{"formula": "CaZn3S2Se2", "sg": "Amm2", "xc": "r2SCAN", "m_h* (harmonic average over directions) [mₑ]": 0.527}
{"formula": "Al3P2As", "sg": "Pmm2", "xc": "r2SCAN", "m_h* (harmonic average over directions) [mₑ]": 0.425}
{"formula": "Ga2Al3P2As3", "sg": "R3m", "xc": "HLE17", "m_h* (harmonic average over directions) [mₑ]": 0.266}
{"formula": "SrAlInSnO6", "sg": "R3", "xc": "LDA", "remark": "doubtful", "m_h* (harmonic average over directions) [mₑ]": 2.485}
{"formula": "Zn3MoO6", "sg": "R-3", "xc": "LDA", "m_h* (harmonic average over directions) [mₑ]": 2.832}
{"formula": "InAl2GaSb4", "sg": "I-4", "xc": "LDA", "m_h* (harmonic average over directions) [mₑ]": 0.114, "VRH shear modulus G [GPa]": 29.24, "Young's modulus E in the Hill approximation [GPa]": 74.39, "highest Gamma-point phonon wavenumber of the calculated cell [cm-1]": 328.5, "mixing energy relative to InAl3Sb4 and InGa3Sb4 in the I-42m structure [meV/atom]": 2.804, "ν_VRH": 0.272}
{"formula": "Sr2YLuAg2Se6", "sg": "Cm", "xc": "PBEsol", "m_h* (harmonic average over directions) [mₑ]": 0.291, "VRH shear modulus G [GPa]": 27.19, "Young's modulus E in the Hill approximation [GPa]": 70.24, "highest Gamma-point phonon wavenumber of the calculated cell [cm-1]": 200.4, "mixing energy relative to SrYAgSe3 and SrLuAgSe3 in the C2/m structure [meV/atom]": 0.035, "ν_VRH": 0.292}
{"formula": "CsN3", "sg": "R-3m", "xc": "PBEsol", "remark": "doubtful: two programs disagree under PBEsol", "m_h* (harmonic average over directions) [mₑ]": 2.210}
{"formula": "CaAgSb", "sg": "P63mc", "xc": "SCAN+rVV10", "remark": "doubtful: the gap is so narrow that the bands may be inverted", "m_h* (harmonic average over directions) [mₑ]": 0.263, "lab value": "CaAgSb (Pnma): hole mass = 0.5 m_e (polycrystal, 323 K, Seebeck and Hall data)"}
{"formula": "KN3", "sg": "R-3m", "xc": "LDA", "m_h* (harmonic average over directions) [mₑ]": 1.895}
{"formula": "CuY3N2S2", "sg": "P-4m2", "xc": "PBEsol", "m_h* (harmonic average over directions) [mₑ]": 0.878, "VRH shear modulus G [GPa]": 9.17, "Young's modulus E in the Hill approximation [GPa]": 26.59, "stiffness matrix element C11 [GPa]": 133.1, "stiffness matrix element C12 [GPa]": 70.65}
{"formula": "CdZn3SeTe2S", "sg": "Pm", "xc": "PBEsol", "m_h* (harmonic average over directions) [mₑ]": 0.176, "VRH shear modulus G [GPa]": 22.81, "Young's modulus E in the Hill approximation [GPa]": 60.12, "highest Gamma-point phonon wavenumber of the calculated cell [cm-1]": 273.8, "mixing energy relative to CdZn3SeTe3 and CdZn3SeS3 in the Amm2 structure [meV/atom]": 23.49, "ν_VRH": 0.318}
{"formula": "Ca2AuP", "sg": "Fm-3m", "xc": "r2SCAN", "m_h* (harmonic average over directions) [mₑ]": 0.109}
{"formula": "Bi2OSe2", "sg": "C2/m", "xc": "HLE16", "remark": "doubtful", "m_h* (harmonic average over directions) [mₑ]": 2.066}
{"formula": "BaCaScTaO6", "sg": "F-43m", "xc": "r2SCAN", "remark": "doubtful", "m_h* (harmonic average over directions) [mₑ]": 1.318}
{"formula": "Zn2CdC3N6", "sg": "C2/m", "xc": "PBEsol", "remark": "doubtful", "m_h* (harmonic average over directions) [mₑ]": 0.828}
{"formula": "MgAl4As4Se", "sg": "R3m", "xc": "LDA", "m_h* (harmonic average over directions) [mₑ]": 0.312}
{"formula": "In3Al3P5Bi", "sg": "Cm", "xc": "r2SCAN", "m_h* (harmonic average over directions) [mₑ]": 0.241}
{"formula": "CsRbLi3Br5", "sg": "Cm", "xc": "BEEF-vdW", "m_h* (harmonic average over directions) [mₑ]": 1.506}
{"formula": "Cs2TlInCl4", "sg": "P2/m", "xc": "LDA", "remark": "doubtful", "m_h* (harmonic average over directions) [mₑ]": 1.212}
{"formula": "SrPdO3", "sg": "P63mc", "xc": "LMBJ", "m_h* (harmonic average over directions) [mₑ]": 2.992}
{"formula": "BaAlGaSiSe6", "sg": "P1", "xc": "SOGGA11", "remark": "doubtful", "m_h* (harmonic average over directions) [mₑ]": 1.032}
{"formula": "Ba4N2HI", "sg": "R-3m", "xc": "AM05", "remark": "doubtful", "m_h* (harmonic average over directions) [mₑ]": 1.326}
{"formula": "InBiS4", "sg": "P2/c", "xc": "rSCAN", "remark": "doubtful: the gap is so narrow that the bands may be inverted", "m_h* (harmonic average over directions) [mₑ]": 0.206}
{"formula": "NaAg3TiSe4", "sg": "P-43m", "xc": "MS1", "m_h* (harmonic average over directions) [mₑ]": 0.607}
{"formula": "Mg2Cd3ZnTe6", "sg": "C222", "xc": "LDA", "m_h* (harmonic average over directions) [mₑ]": 0.231}
{"formula": "CaOsO4", "sg": "I41/a", "xc": "r2SCAN", "m_h* (harmonic average over directions) [mₑ]": 5.012, "maximum local spin moment [μB]": 0.809}
{"formula": "LuYO3", "sg": "P21/m", "xc": "PBEsol", "remark": "doubtful", "m_h* (harmonic average over directions) [mₑ]": 1.442}
{"formula": "InGa6P7", "sg": "R3m", "xc": "PBEsol", "m_h* (harmonic average over directions) [mₑ]": 0.297, "VRH shear modulus G [GPa]": 48.57, "Young's modulus E in the Hill approximation [GPa]": 121.5, "stiffness matrix element C11 [GPa]": 153.2, "stiffness matrix element C12 [GPa]": 48.22}
{"formula": "Cd2HgZnTe4", "sg": "P-4m2", "xc": "AM05", "remark": "doubtful: the gap is so narrow that the bands may be inverted", "m_h* (harmonic average over directions) [mₑ]": 0.074}
{"formula": "Au4Se4BrCl3", "sg": "P1", "xc": "rVV10", "remark": "doubtful", "m_h* (harmonic average over directions) [mₑ]": 1.543}
{"formula": "Zn6S2Te3Se", "sg": "Cm", "xc": "EV93", "m_h* (harmonic average over directions) [mₑ]": 0.300}